We ran HSE06 on HgAg2GeTe4 (I-42m, tetragonal) and found that its calculated E_gap is 0.3 eV.
When CdSrH2O2F2 (Pm, monoclinic) is calculated with HSE06, the calculated E_gap is 4.9 eV.
When anatase (TiO2) (under uniaxial strain of +1.6% in the [001] direction) is calculated with DD-RSH-CAM, the calculated E_gap is 4.7 eV. When unstrained TiO2 (anatase, I41/amd) is measured, the band gap is 3.3 eV (powder, UV-vis diffuse reflectance).
When LaCu2BiO2Se2 (P4mm) (+0.5% biaxial strain in the (100) plane) is calculated with r2SCAN+D3(BJ), the calculated E_gap is 0.5 eV.